DFT results

* RuLiF6 (No. 148): DFT (r2SCAN) density 3.743 g/cm³, mean distance to the nearest neighbour 1.885 Å, lattice constant c 13.50 Å [measured: a = 5.074, c = 13.524 Å (299 K, synchrotron powder XRD)]